{"formula": "V2TaNbC4", "sg": "P2/m", "xc": "OFR2", "theoretical band gap [eV]": 0.00}
{"formula": "Ti2CuPd5", "sg": "I4/mmm", "case": "-1.2% biaxial strain in the (001) plane", "xc": "r²SCAN", "remark": "without LO-TO splitting", "highest optical phonon frequency at Γ [cm-1]": 252}
{"formula": "Ti6Cd2Cu", "sg": "Fmmm", "xc": "LDA (VWN)", "N(E) within ~0.4 eV of E_F [states/eV per atom]": 0.905}
{"formula": "CdZn3SeS2Te", "sg": "Cm", "xc": "OFR2", "atomic volume [Å³/atom]": 23.4}
{"formula": "Y3MgPt4Sb4", "sg": "P-43m", "xc": "HSE06", "remark": "doubtful: it includes the strain energy of another functional's geometry", "mixing energy relative to MgPtSb and YPtSb in the F-43m structure [meV per atom]": 31.69}
{"formula": "rubidium magnesium trichloride", "sg": "Pm-3m", "case": "+0.5% biaxial strain in the (110) plane", "xc": "PBEsol+D3", "energy difference ΔE with respect to the unstrained lattice [meV per atom]": 0.088, "half-trace of the in-plane stress tensor (compression negative) [GPa]": 0.386}
{"formula": "LiMn3S4F2", "sg": "P-3m1", "case": "-2% uniaxial strain along [11-20]", "xc": "rVV10", "N(E) within ~0.2 eV of E_F [states/eV per atom]": 0.372, "spin polarization near E_F [%]": 65.76, "highest spin magnetic moment among all atomic sites [μB]": 3.979, "energy difference ΔE with respect to the unstrained lattice [meV per atom]": 1.373, "uniaxial stress (+ tensile, − compressive) [GPa]": -1.497}
{"formula": "BaTaRuAs2", "sg": "I-4m2", "xc": "SevenNet-0 (machine-learned potential)", "formation energy per atom [eV per atom]": -0.73}
{"formula": "Cu2CdPbS2Se2", "sg": "C2", "xc": "PBEsol", "formation energy per atom [eV per atom]": -0.30}
{"formula": "scheelite-type calcium molybdenum oxide", "xc": "PBEsol", "theoretical direct gap E_g,dir [eV]": 3.354, "experiment": "band gap = 4.76 eV (single crystal, optical absorption edge)"}
{"formula": "BNbO4", "sg": "F-43m", "xc": "HSEsol", "theoretical direct gap E_g,dir [eV]": 6.295}
{"formula": "BaCa3O4", "sg": "Cmmm", "xc": "r²SCAN+rVV10", "remark": "doubtful: it includes the strain energy of another functional's geometry", "formation energy per atom [eV per atom]": -3.09}
{"formula": "VMnFeSn", "sg": "F-43m", "xc": "r²SCAN", "remark": "doubtful: a missing or small moment may come from starting with too little spin, or none", "formation energy per atom [eV per atom]": 0.15}
{"formula": "Zr2Cu2GaAl", "sg": "P-6m2", "xc": "LAK", "N(E) within ~0.2 eV of E_F [states/eV per atom]": 0.708}
{"formula": "MoCo2Au2", "sg": "P-3m1", "xc": "PBEsol", "atomic volume [Å³/atom]": 14.2}
{"formula": "VCo", "sg": "Cmmm", "xc": "r²SCAN+rVV10", "N(E) within ~0.4 eV of E_F [states/eV per atom]": 1.110}
{"formula": "Ti2InAl3", "sg": "Cmmm", "xc": "MS-B86bl", "N(E) within ~0.2 eV of E_F [states/eV per atom]": 0.429}
{"formula": "chalcopyrite CuBS2", "xc": "PBEsol", "remark": "without LO-TO splitting", "highest optical phonon frequency at Γ [cm-1]": 659}
{"formula": "Ti2NbZn", "sg": "Fm-3m", "xc": "r²SCAN", "formation energy per atom [eV per atom]": -0.06}
{"formula": "In5P4As", "sg": "R3m", "xc": "LAK", "theoretical direct gap E_g,dir [eV]": 1.200}
{"formula": "nickel cyanamide", "sg": "R-3m", "xc": "LMBJ", "magnetization M [μ_B/atom]": 0.00}
{"formula": "SnSi2Ge3", "sg": "P3m1", "case": "-1% biaxial strain in the (0001) plane", "xc": "GFN1-xTB (tight binding)", "atomic volume [Å³/atom]": 24.2}
{"formula": "CaNi3Al2", "sg": "P6/mmm", "case": "at 2 GPa", "xc": "HSE06", "remark": "without LO-TO splitting", "highest optical phonon frequency at Γ [cm-1]": 391}
{"formula": "AuZn2AlTe4", "sg": "I-42m", "case": "on the lattice of AgZn2AlTe4", "xc": "r²SCAN", "frequency of the lowest Γ-point optical mode (negative values denote imaginary frequencies) [cm-1]": 33.58}